Calculated properties

BEEF-vdW gives cubic AlNi7 (Fm-3m) a DOS near EF (about ±0.4 eV) of 1.282 states/eV per atom, a spin polarization P close to the Fermi level of -45.03 % and a maximum atom-resolved spin moment of 0.505 μB.

r²SCAN+D3(BJ) gives Zn4Sb3PI4 (Cm) a median optical transition energy E_med of 4.530 eV.

PET-OMat-S (machine-learned potential) predicts that a neutral rhodium interstitial in trigonal CsRhSe2 (P-3m1) (36-atom cell, from the pure elements) has a defect formation enthalpy ΔHf of 2.2 eV.

BEEF-vdW gives orthorhombic Au2Ba2Sn(010) surface (Immm) (9.6 Å film) (remark: doubtful) a DOS near EF (about ±0.2 eV) of 0.359 states/eV per atom.

SOGGA predicts that Br substituting for Ge in B20 RuGe (P213) (1 in 16) has a calculated energy gap between occupied and unoccupied states of 0.000 eV.

DFT-PBEsol predicts that a neutral arsenic monovacancy (next to 4 Al and 2 Ga) in triclinic Al6As4GaP3 (P-1) (28-atom cell, from the pure elements) has a defect formation enthalpy ΔHf of 0.6 eV.

DFT-PBEsol gives monoclinic aluminum orthovanadate (C2/m) a bulk modulus K of 174 GPa.

r²SCAN+D3(BJ) gives monoclinic Ge4Pd7PtSi4 (Cm) (far pair) (remark: doubtful: it includes the strain energy of another functional's geometry) an E(pair) − E(isolated defects) of -0.079 eV.

vdW-DF2 predicts that a substitutional chlorine impurity at the bromine site in hexagonal lanthanum(III) bromide (P6_3/m) (1 in 18) has a calculated widest band gap in the vicinity of the Fermi level of 2.857 eV and a calculated energy gap between occupied and unoccupied states of 2.857 eV. In experiments on undoped LaBr3 (P63/m), the band gap is 5.9 eV.

DFT-HSE06 gives Li2SnPb3Cl10 (P1) a calculated energy gap of 3.8 eV.

DFT-PBEsol gives Ir2NiGe4 (C2/m) a formation energy per atom of -0.3 eV per atom.

r²SCAN+rVV10 predicts that a neutral aluminum-on-cobalt antisite (site 2 of 2) in hexagonal AlCo6Ta (P-6m2) (24-atom cell, from the pure elements) (remark: doubtful: it includes the strain energy of another functional's geometry) has a defect formation enthalpy ΔHf of -0.8 eV.